- amorphous InGaO_x (In/Ga = 3/1), In atom (neighbours O at 2.06, 2.06, 2.20, 2.22, 2.37 and 2.58 Å; nearest metal Ga at 3.05 Å; 4.5 Å from the defect) at an O vacancy (charge +1; the missing O was bonded to 3 In and 1 Ga; nearest metals Ga at 1.7 Å, In at 1.9 Å, In at 2.4 Å, In at 3.2 Å and Ga at 3.4 Å): r²SCAN (remark: a learned potential made the glass; it may ionize in a larger cell; this form is never the stable one in HSE06) s-orbital spin population in the atom's PAW sphere 0.006 electrons, p spin population ρp inside the atom's PAW sphere 0.003 electrons, atomic d spin population ρd within the PAW radius 0.002 electrons
- reaction of MoO2Br2 with HI to form MoO2BrI and HBr in the gas phase: PW6B95-D3(BJ)//ωB97X-D3(BJ) (remark: the same calculation in ωB97M-V missed its lab check on activation energies) activation enthalpy at 298 K relative to the separated reactants on the singlet surface 50.5 kJ mol⁻¹
- CCCHCHCC* dissociation to CCCHCCC* + H* at the (321) surface of molybdenum: RPBE//rev-vdW-DF2 Ea from the adsorbed reactant 1.23 eV
- (501)-oriented NiAl surface in Pm-3m, unreconstructed stepped surface with Al-terminated (100) terraces, edge termination favoured by PBEsol at midpoint chemical potentials, minimum coordination number 8 (on Al), Al-deficient by 0.5 atoms per period vs. bulk and terraces: r2SCAN+rVV10 on rescaled PBEsol geometries (remark: not checked against measurements) electron work function 4.21 eV; vs experiment: NiAl (CsCl structure (B2), Pm-3m): work function 4.81 eV ((110) face, photoemission low-energy cutoff)
- amorphous SiO2 surface with an OH density of 4.1 nm⁻², isopropoxodimethylaluminium adsorbed on a full inhibitor layer of bis(dimethylamino)dimethylsilane (bound by SiMe2(NMe2)2 + H* → SiC4H12N* + C2H7N; 2.1 per nm²), surface cell area 1.45 nm²: transition-state theory on HSE06-D3(BJ)//r2SCAN+rVV10 (remark: not checked against measurements; one patch of a glass that a learned potential made; the slab has a lower form; with estimated vibrations) activation energy of non-dissociative desorption at 250 °C (Arrhenius) 1.27 eV, log10 of the molecular desorption rate constant in s⁻¹ at 150 °C 5.4, log10 of the molecular desorption rate constant in s⁻¹ at 250 °C 8.3, log10 of the molecular desorption rate constant in s⁻¹ at 350 °C 10.3
- a-In–Ga–Zn–O with cation ratio In:Ga:Zn = 3:1:2, O atom (bonded to 2 In and 1 Zn; 2.77 Å from the defect) at an O vacancy holding one H (charge -1; as H on metal; the missing O was bonded to 3 In and 1 Zn; nearest metals Zn at 1.7 Å, In at 2.1 Å, In at 2.4 Å, In at 2.5 Å and In at 3.5 Å): HSE06 on r2SCAN geometries (remark: such values missed their lab check; a learned potential made the glass; it may ionize in a larger cell; metals trap two of the electrons, and in HSE06 such forms are almost never as stable as charge +1) nuclear quadrupole coupling constant C_Q of ¹⁷O 5.97 MHz
- gaseous ReO2Cl2, name: dichlorodioxorhenium: B2GP-PLYP-D3(BJ)//ωB97X-D3(BJ) (remark: not checked against measurements) vertical ionization energy 8.92 eV, adiabatic ionization energy 8.57 eV, electron affinity at the fixed neutral geometry 2.30 eV, AEA 2.75 eV, anion vertical electron detachment energy (VEDE) 3.02 eV
- low-density amorphous InGaZnO4 (4.75 g/cm³), Ga atom (bonded to 4 O; 2.04 Å from the defect) at an O vacancy (charge +2; the missing O was bonded to 2 In and 1 Ga; nearest metals Ga at 2.0 Å, In at 2.4 Å, Zn at 2.8 Å, Ga at 2.8 Å and In at 2.8 Å): r²SCAN (remark: not checked against measurements; a learned potential made the glass; includes a lasting rearrangement of the glass; without the cell's charged background, about 0.2 eV higher per unit of positive charge; with the core hole its sign may differ) Ga 1s binding energy shift in the initial-state approximation, relative to the Ga mean in the pristine film 0.12 eV, ΔEB(Ga 1s, initial state) with respect to the same site in the defect-free cell 0.15 eV
- Si2Cl6(ads) → 2 SiCl3(ads) on Mo5Si3(110) with Si termination: RPBE//rev-vdW-DF2 (remark: the path may rise further; a lower path, on which other bonds change too, may exist; only an estimate, as no saddle converged) apparent activation energy relative to the gas-phase reactant 1.60 eV
- As dangling bond (backed by one Al, one Ga and one In) with added Cl near the interface of Al2O3 on As-terminated In0.5Ga0.5As(001), in the In0.5Ga0.5As layer, 0.8 Å from its lower arsenic-terminated (001) boundary with Al2O3 (interface 2): r²SCAN (remark: one site in one model; the defect moves or rebonds away from this site; the site was built around H, so may be tight; a lower structure may be missing; the passivant doesn't stay bonded at the defect; includes a wider rearrangement of the stack; not checked against measurements) Eb vs. free Cl atom (EF = EV of In0.5Ga0.5As, positive when bound) 2.71 eV, BE w.r.t. free Cl atom (positive = bound, midgap EF in In0.5Ga0.5As) 3.00 eV
- the reaction Ru(CH2CHCH2)* + H* → Ru* + CH3CHCH2* on Ru(0001): rev-vdW-DF2 (remark: this method missed its lab check; the saddle is only one stage's, and another may be higher; DFT didn't follow the whole path) E_act vs. separately adsorbed reactants 1.12 eV
- O vacancy holding two H in amorphous In-Ga-Zn oxide (In:Ga:Zn = 1:1:2), EF at the CBM, chemical potentials referenced to ½O2 and ½H2: HSE06 (relaxed in HSE06) (remark: a learned potential made the glass; not checked against measurements) root-mean-square deviation of the formation energy from its site average, charge +2 0.22 eV, root-mean-square deviation of the formation energy from its site average, charge 0 0.29 eV
- porous OSG (SiCOH) with CH3/Si = 2/3 (Si27C18O45H54 cell), one Ar atom, one amorphous cell, at the diffusion path's bottleneck, nearest atom 2.81 Å from its center in the gas-free matrix, minimum penetrant–matrix distance Ar–H 2.88 Å: r2SCAN on r2SCAN+rVV10 geometries (remark: not checked against measurements; the glass is a bond-switching model; the top is approximate, as no saddle converged) activation energy of permeability (peak of the lowest-barrier path across the glass, gas-phase reference) -0.01 eV, diffusion barrier (highest point on the lowest-barrier path through the glass, relative to the lowest-energy site) 0.04 eV
- [RhCl4(H2O)2]⁻(aq), singlet state, octahedral geometry: ωB97M-V/SMD//B3LYP-D4 with no outer waters lowest Rh–Cl Wiberg bond index 0.45, greatest Wiberg index W(Rh–Cl) 0.58, Wiberg bond index (WBI) of the Rh–water bond 0.24
- electron ionization of gaseous VO(NH2) with neutral loss of VO to leave NH2⁺ and 2 free electrons: ωB97M-V//ωB97X-D3(BJ) (remark: not checked against measurements) thermodynamic energy threshold E_thr at 0 K 14.54 eV
- elementary step Rh(CH2CHCH)* → Rh* + CH2CHCH* on the Al/Rh-terminated RhAl(110) slab: rev-vdW-DF2 (remark: this method missed its lab check) Ea from the adsorbed reactant 0.94 eV